DFT results

Within GGA-PBEsol, Co$_{12}$TiTa$_{3}$ (space group Immm, no. 71) is found to have a bulk modulus B$_{0}$ of 233 GPa.
Within GGA-PBEsol, Zn$_{2}$SnTiHf$_{2}$N$_{2}$ (space group Amm2, no. 38) (remark: doubtful: the cell and its end members may not have kept one structure) is found to have a formation energy referenced to the Cmcm phases of HfTiZnN and HfSnZnN of 246.5 meV atom⁻¹.
Zn$_{2}$HgS$_{3}$ (space group R3m, no. 160) was studied in DFT-LDA, where its effective mass of electrons equals 0.08 m_0.
Within r²SCAN, Zn substituting for Hf in cubic Hf3N4 (space group I-43d) (4.17% Zn) is found to have a calculated largest E$_{g}$ near the Fermi energy of 1.544 eV and a calculated ε(lowest unoccupied) − ε(highest occupied) of 0.000 eV. Experimentally, undoped Hf3N4 (I-43d) has a band gap of 2.05 eV (soft X-ray absorption and emission spectroscopy).
Within r²SCAN, the Al$_{3}$Ga$_{2}$As$_{3}$Sb$_{2}$ (100) surface (space group Imm2, no. 44) (6.2 Å film) is found to have an ionization energy of 4.99 eV.
Hf substituting for W (site 3 of 3) in W$_{3}$Ti$_{5}$C$_{4}$ (space group R3m, no. 160) (1 in 12) was studied in SevenNet-l3i5 (machine-learned potential), where its substitution energy equals -1.16 eV.
Within TM, a neutral Ag vacancy defect (site 2 of 3) in AlAg$_{2}$Pd$_{3}$ (space group C2/m, no. 12) (36-atom cell, from the pure elements) (remark: doubtful: it includes the strain energy of another functional's geometry) is found to have a formation energy of 0.91 eV.
Within r²SCAN, Hf5W (space group Cmmm) is found to have a calculated band gap of 0.00 eV.
A neutral Ag-on-Sb antisite in AgNaRbSb (space group P2$_{1}$/m, no. 11) (32-atom cell) was studied in r²SCAN, where its mean outward displacement of first-shell atoms from the defect site equals -0.020 Å and its displacement d$_{max}$ of the most displaced host atom equals 0.150 Å.
Within r2SCAN+SOC, the (11-20) surface of GeSi3C (space group R-3m) (7.2 Å film) is found to have a WF of 4.86 eV.
Within GGA-PBEsol, neutral N at an interstitial site in Co$_{3}$Y (space group C2/m, no. 12) (36-atom cell, Y-rich) is found to have a formation energy of -0.34 eV.
Within r²SCAN, the GaInBP$_{3}$ (010) surface (space group Cm, no. 8) (5.5 Å film) is found to have a calculated min. direct gap of 0.883 eV.
Within r²SCAN, SnPt$_{5}$ (space group C2/m, no. 12) is found to have a V/N of 16.0 A^3/atom.
Within GGA-PBEsol, a neutral Cu-on-Sc antisite in CuScY (space group P4/nmm, no. 129) (24-atom cell, from the pure elements) is found to have a formation energy of 0.57 eV.
the AlInSe$_{2}$ (100) surface (space group I4/mcm, no. 140) (8.1 Å film) was studied in r²SCAN, where its γ$_{surf}$ equals 0.13 J/m².
Within HISS, a neutral Mg vacancy in MgSc2In (space group Fm-3m) (32-atom cell) is found to have a density of states within about 0.4 eV of the Fermi energy of 0.609 states/eV per atom.